Within PBE, KFe2Al9 intermetallic [No. 191] is found to have a magnetic moment of 0.0 μB per atom.

Ga5PAs4 [No. 119] was studied in HSE06, where its calculated band gap equals 1.3 eV. Measurements on GaP0.2As0.8 (alloy, F-43m) find a band gap of 1.65 eV (300 K, direct, electroreflectance).

Within LDA, PbZn3Se2Te2 [No. 6] is found to have a hole mass (harmonic mean over directions) of 0.475 m_e.

zinc-blende SiGe (+2.4% (110) biaxial strain) was studied in HSEsol, where its calculated smallest direct gap equals 1.844 eV.

LiOH [No. 129] (+1% (001) biaxial strain) was studied in PBE+D3(BJ) (remark: without LO-TO splitting), where its highest zone-center phonon equals 3777 cm⁻¹. When unstrained LiOH (P4/nmm) is measured, the highest zone-centre phonon is 3678 cm⁻¹ (powder, infrared absorption).

Sr3PCl3 [No. 221] was studied in PBE+D3 (remark: doubtful: it includes the strain energy of another functional's geometry), where its formation energy equals -2.1 eV per atom.

Within PBEsol, lead mercury telluride (PbHgTe2) [No. 166] is found to have a volume of 30 Å³ per atom.

Within PBEsol, Ti2CSi [R-3m] is found to have a density of states within about 0.2 eV of the Fermi level of 0.461 states/eV per atom and a mean Fermi velocity of 4.099 10⁵ m/s.

Within PBE, monoclinic HfO2 [P21/c] (+2.4% uniaxial strain along [010]) is found to have a volume of 12 Å³ per atom. Experiment gives unstrained HfO2 (P21/c) a volume of 11.53 Å³/atom (diffraction).

tantalum vanadium sulfide (Ta3VS10) [No. 81] was studied in PBEsol, where its formation energy equals -0.6 eV per atom.

yttrium scandium aluminum oxide (Y2ScAlO6) [No. 123] was studied in PBEsol, where its volume equals 11 Å³ per atom.

In4PSb3 [No. 8] (+1.6% (010) biaxial strain) was studied in PBE+D3(BJ), where its calculated band gap equals 0.0 eV.

Within PBEsol, SbO2 [No. 136] (remark: doubtful) is found to have an energy relative to the C2/c structure of 206.2 meV/atom.

Within r2SCAN, PtCo2Pd5 [Pm] is found to have a density of states within about 0.2 eV of the Fermi level of 0.840 states/eV per atom, a spin polarisation near the Fermi level of -60.93 % and a largest spin moment on one atom of 2.196 μB.

Within PBE0@PBE, Li4TaBiNb2O12 [R3] (-3% uniaxial strain along [0001]) is found to have a calculated band gap of 4.5 eV.

zinc lead phosphide (Zn2PbP2) [No. 115] was studied in vdW-DF-cx, where its density of states within about 0.2 eV of the Fermi level equals 0.447 states/eV per atom.